Computed values

PET-MAD-S 1.6 (machine-learned potential) predicts that AlAs₃BIn in P3m1 (P3m1 order with 50% unlike pairs) has an energy of formation of -0.13 eV per atom. r2SCAN meta-GGA gives Au₂In₅ in C2/m (remark: doubtful: it includes the strain energy of another functional's geometry) an energy of formation of -0.12 eV per atom. RPA@r2SCAN predicts that BrI in Cmcm (started as Cmcm) (remark: doubtful: it includes the strain energy of another functional's geometry) has an energy of formation of -0.18 eV per atom. Experiment gives BrI (Cmc21) a formation enthalpy of -10.5 kJ/mol (298 K). MACE-MPA-0 (machine-learned potential) gives LaO₃Sc in Imma an energy of formation of -3.67 eV per atom. vdW-DF3-opt2 predicts that MgCd2S2Se in I4mm (remark: doubtful: it includes the strain energy of another functional's geometry) has an energy of formation of -0.86 eV per atom. SevenNet-0 (machine-learned potential) gives CdS₄Sc₂ thiospinel an energy of formation of -1.58 eV per atom. PET-OMat-S (machine-learned potential) gives CaCl₆RbSb in P312 an energy of formation of -1.84 eV per atom. PET-OMat-S+D3(BJ) (machine-learned potential) predicts that Cd₂Se₅Zn₃ in I-4m2 has an energy of formation of -0.60 eV per atom. GGA-PBEsol predicts that CuNi₂PtTi₄ in P4mm has an energy of formation of -0.42 eV per atom. r2SCAN meta-GGA predicts that BaPtTeO6 in P312 has an energy of formation of -1.61 eV per atom. HSE06 hybrid DFT predicts that tetragonal perovskite KNbO₃ has an energy of formation of -2.65 eV per atom. Experimentally, KNbO3 (orthorhombic perovskite, Amm2) has a formation enthalpy of -1336 kJ/mol (powder, 298 K, oxide melt solution calorimetry with thermochemical cycle). AM05 gives Cd₂SSe in P4/mmm an energy of formation of -0.44 eV per atom. GGA-PBEsol predicts that Au₆Si in P4/mmm has an energy of formation of -0.03 eV per atom. MS1 predicts that Pt₂Se₃Te₃V in Cm (remark: doubtful: it includes the strain energy of another functional's geometry) has an energy of formation of -0.40 eV per atom. TM predicts that A15 PtTi₃ has an energy of formation of -0.61 eV per atom. MACE-MPA-0 (machine-learned potential) gives YInOTe2 in P4/nmm an energy of formation of -1.63 eV per atom.